When trigonal ordered Ge0.75Sn0.25 (space group P3m1) is calculated with r2SCAN+D3(BJ), the mean atomic volume is 25.5 Å³/atom. When ScPtCu4 (space group F-43m) is calculated with PET-OMat-S (machine-learned potential), the mean atomic volume is 13.7 Å³/atom. We ran PBE+D3(BJ) on beta-ZrNI and found that its mean atomic volume is 20.6 Å³/atom. When monoclinic Ni3Pt2Co3 (space group Pm) (under uniaxial strain of +4.5% in the [010] direction) is calculated with SevenNet-0 (machine-learned potential), the mean atomic volume is 12.5 Å³/atom. We ran r2SCAN meta-GGA on TaC (space group P63/mmc) (started as NiAs type) and found that its mean atomic volume is 11.7 Å³/atom. Experiment gives TaC (Fm-3m) a volume of 11.04 Å³/atom (diffraction). We ran DFT-LDA on tetragonal Ga2O2Se (space group I4/mmm) and found that its mean atomic volume is 12.9 Å³/atom. We ran DFT (PBEsol) on cubic SnAuLu (space group F-43m) and found that its mean atomic volume is 23.5 Å³/atom. Experiment gives SnAuLu (F-43m) a volume of 23.58 Å³/atom (diffraction). When rhombohedral GaIn2AlO6 (space group R3) is calculated with PET-MAD-S 1.6 (machine-learned potential), the mean atomic volume is 10.8 Å³/atom. When monoclinic Ti2NbHfO8 (space group Cm) (under biaxial strain of -0.8% in the (100) plane) is calculated with DFT (PBEsol), the mean atomic volume is 12.8 Å³/atom. When orthorhombic ZnNa2Si2O6 (space group Fdd2) (under uniaxial strain of +2.25% in the [010] direction) is calculated with PET-OMat-S+D3(BJ) (machine-learned potential), the mean atomic volume is 12.9 Å³/atom. Experimentally, unstrained ZnNa2Si2O6 (Fdd2) has a volume of 12.87 Å³/atom (diffraction). When orthorhombic NbAlO4 (space group Pbcn) is calculated with r2SCAN meta-GGA, the mean atomic volume is 10.0 Å³/atom. We ran r2SCAN+D4 on alpha-BeI2 (space group Ibam) and found that its mean atomic volume is 35.1 Å³/atom. Measurements on it find a volume of 34.29 Å³/atom (diffraction).